Calculated properties

compound & space group & system & lab value & method & remark & result \\
\hline
Cs2LiLuI6 & Fm-3m & - & - & HSE06 & - & formation energy -1.66 eV/atom \\
Ni2Fe & P2/m & - & - & PBEsol & - & mean distance from the Fe site to its 12 nearest neighbours 2.472 Å \\
ZnN6 & C2 & +2.4% biaxial strain in the (010) plane, other dimensions held & - & r²SCAN & doubtful & electron effective mass 1.41 m_e \\
B2 TiPt & Pm$\bar{3}$m & - & - & LDA & - & calculated band gap 0.00 eV \\
intermetallic CaScAl$_{6}$ & P4/mmm & biaxially strained by +3% in the (001) plane & - & OFR2 & - & density of states within about 0.2 eV of the Fermi level 0.364 states/eV per atom \\
lanthanum aluminum oxide (LaAlO) & P4/nmm & biaxially strained by +2% in the (001) plane & - & OFR2 & - & volume 22.6 Å³/atom \\
wurtzite InAs & - & biaxially strained by -0.8% in the (10$\bar{1}$0) plane & unstrained InAs (F-43m): volume = 27.79 Å³/atom (diffraction) & HSE06 & - & volume 28.1 Å³/atom \\
calcium gallium oxide (Ca$_{3}$Ga$_{2}$O$_{6}$) & I4/mmm & - & - & PBEsol & - & static dielectric constant 60.8 \\
Ru2RhNiAl4 & P4mm & - & - & PET-OMat-S (machine-learned potential) & - & formation energy -0.77 eV/atom \\
La6GdSe8 & Fm-3m & - & - & PBEsol+U+SOC & - & largest spin moment on one atom 6.895 μB; largest orbital moment on one atom, in size 0.003 μB \\
Ge3Sb2Se2Te4 & R3m & - & - & HSE06 & - & calculated smallest direct gap 0.415 eV \\
intermetallic Ir$_{2}$Rh$_{4}$Al$_{3}$Ga$_{3}$ & Pmmm & +2.4% strain along the [100] axis, no transverse cell relaxation & - & HSE12 & - & calculated band gap 0.00 eV \\
niobium phosphide (Nb$_{2}$P$_{3}$) & Cmcm & - & - & PET-MAD-S 1.6 (machine-learned potential) & - & shear modulus (Hill average) 79.31 GPa; Young's modulus (Hill average) 201.9 GPa; Poisson's ratio (Hill average) 0.273; longitudinal speed of sound in a polycrystal 6.614 km/s; transverse speed of sound in a polycrystal 3.697 km/s; elastic Debye temperature 486.7 K \\
intermetallic Zr$_{3}$Co$_{3}$Zn$_{2}$Hg & Amm2 & biaxially strained by -3% in the (001) plane & - & r²SCAN & - & magnetic moment 0.22 μB/atom \\
intermetallic AuCuZn$_{4}$ & C2/m & - & - & r²SCAN & - & bulk modulus 122 GPa \\
Pt4Ni5 & I4/mmm & +0.8% biaxial strain in the (001) plane & - & PBEsol & - & volume 12.7 Å³/atom \\
SrRh2SiGe & P4/nmm & - & - & PET-MAD-S 1.6 (machine-learned potential) & - & shear modulus (Hill average) 43.75 GPa; Young's modulus (Hill average) 116.2 GPa; energy relative to the Cm structure 86.99 meV/atom; Poisson's ratio (Hill average) 0.328; longitudinal speed of sound in a polycrystal 4.848 km/s; transverse speed of sound in a polycrystal 2.455 km/s \\
N & C2/m & at 2 GPa & - & rev-vdW-DF2 & - & electron effective mass 1.57 m_e \\
Sr2Pd4As3Sb & P-4m2 & - & - & r²SCAN & - & lattice constant a 4.476 Å; lattice constant c 10.40 Å; density 7.551 g/cm³; mean distance to the nearest neighbour 2.713 Å \\
Ga$_{3}$AlN$_{2}$As$_{2}$ & P3m1 & - & - & PBEsol & - & volume 16.3 Å³/atom \\
Hf2SnO & Cc & - & - & MACE-MPA-0 (machine-learned potential) & - & formation energy -1.43 eV/atom \\
A15 Nb$_{3}$Si & Pm$\bar{3}$n & biaxially strained by -0.75% in the (001) plane & unstrained Nb3Si (Pm-3m): volume = 18.79 Å³/atom (diffraction) & PET-OMat-S (machine-learned potential) & - & volume 16.8 Å³/atom \\
HfZrSeO5 & Pm & - & - & r2SCAN+D3(BJ) & - & volume 13.2 Å³/atom \\
LaIrSbO6 & P312 & - & - & PBEsol+U+SOC & - & magnetic moment 0.02 μB/atom \\